Simulation summary

At the LDA level, rhombohedral NaMoCl6 (space group R-3, no. 148) shows a net moment of 0.13 μB per atom. At the OFR2 level, monoclinic Ag2Al2SSe3 (space group C2, no. 5) (uniaxial [100] strain of +3.6%, laterally clamped) shows an energy relative to the unstrained cell of 7.557 meV/atom and a uniaxial stress, positive in tension of 3.046 GPa. According to r²SCAN, LuSeH (space group P-6m2) has a static permittivity of 14.4. At the r²SCAN level, trigonal Nb4V2CN5 (space group P3m1, no. 156) shows an energy of formation of -1.12 eV per atom. According to vdW-DF3-opt2, tetragonal CsIn4Cl5 (space group I4/m, no. 87) has an energy of formation of -1.19 eV per atom. At the r²SCAN level, rhombohedral BaSrAgZn (space group R3m, no. 160) (remark: doubtful) shows a mean Fermi velocity of 3.917 10⁵ m/s. At the HSE06 level, cubic LiNbPtCd (space group F-43m, no. 216) shows a calculated smallest direct gap of 1.308 eV. According to HISS, rhombohedral Mg2Hg2S3Se (space group R3m, no. 160) has a calculated smallest direct gap of 1.509 eV. At the revPBE0 level, cubic Lu2Zr2Se7 (space group Fd-3m, no. 227) shows a calculated band gap of 1.50 eV. According to PBEsol, rock-salt SnTe (space group Fm-3m) has a shear modulus (Hill average) of 30.92 GPa, a Young's modulus (Hill average) of 76.21 GPa, an elastic constant C11 of 137.2 GPa, an elastic constant C12 of 2.61 GPa, an elastic constant C44 of 17.26 GPa and a Poisson's ratio (Hill average) of 0.232. When SnTe (Fm-3m) is measured, the shear modulus is 20.8 GPa (isotropic average of measured elastic constants), the Young's modulus is 51.2 GPa (ultrasonic pulse echo), the C11 is 112.5 GPa (298 K), the C12 is 7.5 GPa (298 K), the C44 is 11.72 GPa (298 K) and the Poisson's ratio is 0.267 (isotropic average of measured elastic constants). According to mBJ, tetragonal Sc2InYN4 (space group P4mm, no. 99) has a mean electron mass of 0.41 electron masses. At the SevenNet-0 (machine-learned potential) level, tetragonal SrSn2 (space group I4_1/amd, no. 141) shows an energy of formation of -0.48 eV per atom. At the PBEsol level, monoclinic Ba4Zn2As3P (space group Cm, no. 8) shows a volume of 29.0 Å³ per atom. At the PBEsol level, orthorhombic NbWRuCu (space group Pmm2, no. 25) shows a lowest optical phonon at the zone centre (negative if imaginary) of 85.05 cm⁻¹. According to DD-r2SCANH, open-framework Si (Si24) (+0.5% (010) biaxial strain) has a calculated band gap of 1.08 eV. In the lab, unstrained Si (Si24, orthorhombic, Cmcm) shows a band gap of 1.3 eV (direct, approximate value). At the HSE06 level, YCuOS (space group P4/nmm) (at 5 GPa) shows a calculated smallest direct gap of 2.923 eV.